WNiCu2 (No. 99) was studied in HSE06 hybrid DFT, where its elastic modulus C13 equals 141.7 GPa, its elastic modulus C33 equals 228.3 GPa, its elastic modulus C44 equals 112.7 GPa, its VRH Poisson's ratio equals 0.328, its speed of sound (longitudinal, polycrystalline) equals 4.828 km s⁻¹ and its isotropic aggregate V_S equals 2.441 km s⁻¹. CaCu2Ga3 (No. 191) was studied in GGA-PBEsol, where its lattice constant a equals 5.317 Å, its lattice parameter c equals 4.011 Å, its crystal density equals 6.364 g/cm^3 and its avg. NN distance r_NN equals 2.616 Å. Within HSE06 hybrid DFT, In4BP5 (No. 119) is found to have a calculated minimum vertical band gap of 0.943 eV. Li2SiF6 (P-31m) was studied in PET-MAD-S 1.6 (machine-learned potential), where its Voigt–Reuss–Hill shear modulus equals 48.12 GPa, its polycrystalline Young's modulus (Hill) equals 117.1 GPa, its elastic modulus C11 equals 125.0 GPa, its elastic modulus C12 equals 32.36 GPa, its elastic modulus C13 equals 33.78 GPa and its elastic modulus C33 equals 177.9 GPa. Within LMBJ, Cu2SiS3 (No. 36) is found to have a calculated bandgap of 1.59 eV. Experiment gives Cu2SiS3 (Cc) a band gap of 2.56 eV (powder). rock-salt magnesium sulfide was studied in GGA-PBEsol, where its average lattice thermal conductivity at room temperature equals 18.18 W/m·K and its κ_l,avg (300 K, no isotope scattering) equals 19.13 W/m·K. Within HSE06 hybrid DFT, Ca2AuSb (No. 123) (remark: doubtful: it includes the strain energy of another functional's geometry) is found to have a formation enthalpy of -0.86 eV/atom. Within GGA-PBEsol, titanium(IV) nitride (No. 166) is found to have a K_0 of 235 GPa. Measurements on Ti3N4 (I-43d) find a bulk modulus of 290 GPa (X-ray P-V equation of state in a diamond anvil cell). Within SCAN0, SiSn (No. 51) ((001) biaxial strain, ε = +2.4%) is found to have a calculated bandgap of 0.87 eV. Within r2SCAN meta-GGA, Y3GaAl2N6 (No. 156) is found to have a lowest optical phonon frequency at Γ (imaginary shown as negative) of 40.56 cm⁻¹. Within EAM (force field), AlCu (No. 191) (uniaxial [1-100] strain of -2.4%) is found to have an energy difference ΔE with respect to the unstrained lattice of 2.759 meV per atom and a uniaxial normal stress (compression negative) of -2.564 GPa. Within HSE06 hybrid DFT, Ag2CdGeS2Se2 (No. 5) is found to have a calculated bandgap of 1.26 eV.